orthorhombic Pd₃Te₂ (Cmcm), (1 1 0) slab, 14.8 Å film; hybrid DFT (HSE06) (remark: doubtful: it includes the strain energy of another functional's geometry); surface energy: 0.6 J/m²
tetragonal YZn₆Ga₂ (P4/mmm), neutral Y vacancy, 36-atom cell; DFT (r2SCAN) (remark: doubtful); density of states within about 0.4 eV of the Fermi level: 0.245 states/eV per atom
ZnGeO3 (Pnma), Ru substituting for Ge, 1 in 8; GAM (remark: doubtful: it includes the strain energy of another functional's geometry); substitution energy: 2.8 eV
TiSb (P213); MS-PBEl; computed band gap: 0.0 eV
triclinic Sr₂HgPBi (P1̄), As substituting for Bi, 1 in 6; SOGGA (remark: doubtful: it includes the strain energy of another functional's geometry); substitution energy: -0.1 eV
orthorhombic CrRu₃ (Pmmn), (0 0 1) slab, 9.2 Å film; DFT (r2SCAN); surface energy: 2.7 J/m²
orthorhombic MgZn₃STe₃ (Amm2), neutral S-on-Te antisite (next to 1 Mg and 3 Zn), 32-atom cell; hybrid DFT (HSE06); computed widest gap near the Fermi level: 1.406 eV; computed gap between filled and empty levels: 1.406 eV
hexagonal Ti₆PtTe₂ (P6̄2m), (101̄0) slab, 18.7 Å film; DFT (PBEsol); work function: 3.8 eV
Ti₃In₂, (10-11) film, about 8 Å thick ({411} on the underlying cubic axes), with Cd for the outermost In; PBEsol+SOC; magnetic moment: 0.4 μB per atom
tetragonal CrIr (P4/mmm), (1 0 1) slab, 8.6 Å film; DFT (PBEsol); surface energy: 2.8 J/m²
B5N2PAs2 (Cm), neutral N vacancy (site 1 of 2), 30-atom cell, from the pure elements; DFT (r2SCAN); formation energy: 4.0 eV
orthorhombic Ba₃CaCo₂Na₂N₂ (Fmmm); DFT (PBEsol); density of states within about 0.4 eV of the Fermi level: 0.566 states/eV per atom; shear modulus (Hill average): 25.71 GPa; Young's modulus (Hill average): 65.45 GPa; highest zone-centre vibration of the computed cell: 766.6 cm⁻¹; Poisson's ratio (Hill average): 0.273; longitudinal speed of sound in a polycrystal: 4.198 km/s
hexagonal ScAgGa (P6̄m2); DFT (LDA); density of states within about 0.4 eV of the Fermi level: 0.630 states/eV per atom
monoclinic Ge₂Sb₄SeTe₇ (Pm), neutral Te vacancy (site 6 of 7), 28-atom cell; hybrid DFT (HSE06); computed gap between filled and empty levels: 0.085 eV
orthorhombic Ta₂O₅ (Pbam); BLYP; volume: 18 Å³ per atom; vs observed: Ta2O5 (Pmmm): volume 12.73 Å³/atom (diffraction)
orthorhombic NiSeO₃ (Pnma), neutral O vacancy (3-fold site), 40-atom cell; DFT (r2SCAN) (remark: not the ground state); net spin moment of the cell: 16 μB; largest spin moment on one atom: 1.707 μB